Calculated properties

[WC] SrCaGe2Se4 (space group P2/m, #10), -2.4% biaxial strain in the (001) plane: strain energy E_s = 8.026 meV atom⁻¹, direction-averaged in-plane stress σ_ip (positive for tension) = -2.188 GPa
[vdW-DF2] VAu5 (space group P2/m, #10): magnetic moment = 0.0 μB/atom
[PET-MAD-S 1.6+D3(BJ) (machine-learned potential)] Mg5Zn2O7 (space group I4/mmm, #139), at 2.5 GPa: lattice thermal conductivity (κ_xx + κ_yy + κ_zz)/3 at 300 K = 21.95 W/m-K, phonon thermal conductivity κ_ph in the plane normal to c at 300 K = 25.77 W/m-K, direction-averaged lattice contribution to the thermal conductivity at 300 K with every element isotopically pure = 22.91 W/m-K
[AFQMC] BaHN (space group Cmcm, #63): cohesion energy = 3.735 eV atom⁻¹
[DFT-PBEsol] LuAlCO (space group R-3m): static relative permittivity = 22
[DFT-PBEsol] Ga5AlAs6 (space group C222): compression modulus = 70 GPa
[optB88-vdW] WZrS2Se2 (space group P3m1, #156), +1.6% biaxial strain in the (0001) plane (remark: without LO-TO splitting): highest-frequency Γ mode without LO–TO splitting = 366 cm⁻¹
[TASK] Hf2TiS5Se (space group Cm, #8): m_h* (harmonic average over directions) = 0.453 m₀
[DFT (r2SCAN)] V2MoPd (space group P4/nmm, #129), on the lattice of V2MoAu: electron-phonon resistivity at 300 K = 26 uOhm cm
[DFT-PBEsol] Sc2HfPd (space group P4/mmm, #123) (remark: without LO-TO splitting): highest-frequency Γ mode without LO–TO splitting = 230 cm⁻¹
[PET-MAD-S 1.6 (machine-learned potential)] TiRhGe (space group P-62m, #189): mean atomic volume = 15 A^3/atom
[SCAN+rVV10] D019 Fe3Sn (space group P63/mmc, #194), -2.4% biaxial strain in the (0001) plane: mean atomic volume = 13 A^3/atom; vs measured: unstrained Fe3Sn (P63/mmc): volume = 13.98 Å³/atom (diffraction)